First-principles data

compound, symmetry, system, functional, average volume per atom [Å³ per atom], measured
In4NAs2P, P3m1, -, GFN1-xTB (tight binding), 24.6, -
As5Ga4In2P, Pmm2, uniaxially strained by -1.2% along [001], GFN1-xTB (tight binding), 24.1, -
C4Nb3Ta2W, Pm, -, r²SCAN, 12.6, -
BaLi2Se2, I4/mmm, -, r²SCAN, 23.1, -
MoS4Ti, R3m, -, optB88-vdW, 18.8, -
ordered Sn0.5Ge0.25Si0.25, R3m, -, PET-OMAD-S (machine-learned potential), 27.7, -
Cs2H4Mg, I4/mmm, -, r²SCAN, 19.5, Cs2H4Mg (Pnma): volume = 23.59 Å³/atom (diffraction)
Co5NbTi4, P4/mmm, at 3 GPa, r²SCAN, 13.4, -
FePd5, P-62m, -, HSE06, 14.7, -
BiIn2SbSe4, P2/m, +1.6% equibiaxial strain in (001), LDA, 26.3, -
As4BrI3Se4, Cm, -, r2SCAN+D3(BJ), 29.6, -
Cu3Ti, Fm-3m, -, PBEsol, 12.5, -
Al2Sn2Se3S, Fmm2, -, PET-MAD-S 1.6 (machine-learned potential), 25.9, -
CuFe2Pd4Pt, Cmmm, -, PBEsol, 13.7, -
La2P, Pnnm, -, r²SCAN, 33.6, -
L12 Ir3Ti, Pm-3m, -1% equibiaxial strain in (001), PBEsol, 14.0, unstrained Ir3Ti (Pm-3m): volume = 14.21 Å³/atom (diffraction)